crystal  space group  functional  total (electronic + ionic) dielectric constant  measured
scheelite-type YVO4  I41/a  DFT-PBEsol  16.4  YVO4 (I41/amd): static permittivity = 11.03 (polycrystal, microwave TE01δ resonator)
ordered BaSe₀.₇₅S₀.₂₅  Pm-3m  DFT-PBE  15.8  -
ordered Sn₀.₂₅Ge₀.₇₅S₂  I-42m  r2SCAN+D3(BJ)-ATM  8.8  -
LaAlO₃  Imma  DFT-PBEsol  26.3  LaAlO3 (perovskite): static permittivity = 24 (approximate)
H2YGaO4  Pm  DFT-PBE  19.3  -
ordered Mg₀.₈Zn₀.₂O  Immm  DFT (LDA)  11.3  -
sulvanite-type Cu₃TaS₄  P-43m  DFT-PBEsol  6.6  -
HfSiO₄  Cmmm  DFT-PBE  24.9  HfSiO4 (I41/amd): static permittivity = 9.71 (powder, LCR meter at 1 MHz)